Calculations on BaMg2Bi2 [P-3m1] (temperature: 300) with derived from AMSET without the carriers' screening of phonons (r2SCAN's bands fitted to HSE06's, with spin-orbit coupling), and from the phonons' Boltzmann equation (r2SCAN) yield a p-type zT_max at 900 K with κ_lat extrapolated from 300 K of 0.53.

Calculations on the (0001) surface of Bi3S4 [R-3m] with DFT (r2SCAN) yield an E_surf of 0.04 J/m^2.

Calculations on a (112) slab of LiY2Au6 [I4/mmm] with DFT (r2SCAN) yield an E_surf of 0.90 J/m^2.

With r2SCAN+rVV10, we obtain for Co2AlGe2 [P3m1] a shear modulus of 93 GPa and an elastic modulus (E) of 238 GPa.

With r2SCAN+D4, we obtain for GeSiAs2 [P3m1] a shear modulus of 24 GPa and an elastic modulus (E) of 58 GPa.

With DFT (r2SCAN), we obtain for lanthanum copper oxysulfide [P4/nmm] an average volume per atom of 16.9 Å³/atom. In experiments on it, the volume is 17.00 Å³/atom (diffraction).

Calculations on Y2Ru [Fm-3m] (no spin) with DFT (r2SCAN) yield a formation energy from the elements of -0.23 eV atom⁻¹.

With DFT (r2SCAN), we obtain for LiMgGa2 [P4_2/mnm] a mass density of 3.90 g/cc, an energy relative to competing phases of 222 meV/atom, a cohesive energy (E_coh) of 2.30 eV atom⁻¹ and a density of states at the Fermi level of 0.31 per eV per atom.

With r2SCAN+rVV10, we obtain for a (11-20) slab of V(OH)F [R3m] an E_surf of 1.30 J/m^2.

With DFT (r2SCAN), we obtain for Ca3Ta2Nb4O12 [Pmc21] a bulk modulus B_0 of 168 GPa.

Calculations on TiW7PdBi [P4/nmm] with DFT (r2SCAN) yield a mass density of 15.82 g/cc, an energy relative to competing phases of 14 meV/atom, a cohesive energy (E_coh) of 6.80 eV atom⁻¹ and a density of states at the Fermi level of 0.49 per eV per atom.

Calculations on the (11-21) surface of Al2Ti2SnSi2O13 [P312] with DFT (r2SCAN) yield an E_surf of 1.42 J/m^2.

With r2SCAN+rVV10, we obtain for dilanthanum tritelluride [Pnma] a bulk modulus B_0 of 52 GPa.

Calculations on Fe2SnS4 [P-42m] with DFT (r2SCAN) yield a shear modulus of 25 GPa and an elastic modulus (E) of 63 GPa.

Calculations on Ag2CuTaTe4 [P-42m] (temperature: 600, bands: hse06, carriers: electrons, doping: 19) with AMSET without the carriers' screening of phonons (r2SCAN's bands fitted to HSE06's, with spin-orbit coupling) yield a μ_e (AMSET, 600 K) of 14 cm²/Vs, an AMSET electron mobility along the second-best axis at 600 K of 13 cm²/Vs, a polar optical phonon (POP) fraction of intrinsic electron scattering at 600 K of 76 %, a polar optical phonon scattering rate of electrons in the pure crystal at 600 K of 61.6 per ps, a μ_n from AMSET at 600 K and 10¹⁹ electrons/cm³ of 10 cm²/Vs and an electrical conductivity σ calculated with AMSET for 10¹⁹ cm⁻³ electron doping at 600 K of 16 S/cm.

Calculations on In2Se2S [P6_1] with DD-RSH-CAM with spin-orbit coupling yield a computed DD-RSH-CAM E_g(min. direct) − E_g(fundamental) of 0.06 eV.

With DFT (r2SCAN), we obtain for a (11-21) slab of MgCu2Sn [P6_3/mmc] a work function Φ of 4.09 eV.

With r2SCAN+rVV10, we obtain for vanadium(II) sulfide [P6_3/mmc] (temperature: 300) (remark: without scattering by spins) a maximum directional lattice thermal conductivity at 300 K from the Boltzmann transport equation with r2SCAN of 29.93 W/(m K), a Tr(κ_L)/3 of the isotopically pure material at 300 K (BTE, r2SCAN functional) of 25.51 W/(m K), a lattice thermal conductivity along the a axis at 300 K from the Boltzmann transport equation with r2SCAN of 23.14 W/(m K), a κ_L along b at 300 K (r2SCAN, phonon BTE) of 23.14 W/(m K) and a lattice thermal conductivity κ_L in the c direction at 300 K from the phonon BTE with the r2SCAN functional of 29.93 W/(m K).

Calculations on Li2PtIn [P6_3/mmc] with DFT (r2SCAN) yield a formation energy from the elements of -0.56 eV atom⁻¹.

With PBEsol, with the gap widened to HSE06's, we obtain for HgZn2BeSe4 [I-42m] (carriers: electrons) an electronic dielectric constant with a scissor shift to the HSE06 band gap of 6.8 and an ε_static (E_g widened to the HSE06 value) of 11.0.

Calculations on K3Bi2InS6 [R3m] with r2SCAN+rVV10 yield an average volume per atom of 27.1 Å³/atom.

With DFT (r2SCAN), we obtain for ZnTiN2 [Pna21] a mass density of 4.90 g/cc, an energy relative to competing phases of -57 meV/atom and a cohesive energy (E_coh) of 5.00 eV atom⁻¹.

With Boltzmann equation in r2SCAN+U, with Al's mass set to 58.9, we obtain for delafossite copper aluminum dioxide [R-3m] (temperature: 300, mass of: Al, mass: 58.9) an average lattice thermal conductivity at 300 K (BTE, r2SCAN+U) with the atomic mass of one element changed of 50.91 W/(m K), a largest principal value of the r2SCAN+U BTE lattice thermal conductivity tensor at 300 K after mass substitution on one element of 68.75 W/(m K), a minimum over directions of the lattice thermal conductivity κ_l at 300 K from r2SCAN+U Boltzmann transport with mass substitution on one element of 41.99 W/(m K), a max/min anisotropy of κ_lat at 300 K from the r2SCAN+U phonon BTE with mass substitution on one element of 1.64, an isotopically pure κ_lat at 300 K (orientational average, phonon BTE, r²SCAN+U, mass substitution on one element) of 51.38 W/(m K) and a r2SCAN+U BTE mode-averaged phonon linewidth normalized by frequency at 300 K with mass substitution on one element of 1.91 %.

Calculations on KInSe [Pmn2_1] with r2SCAN+rVV10 yield a shear modulus of 9 GPa and an elastic modulus (E) of 24 GPa.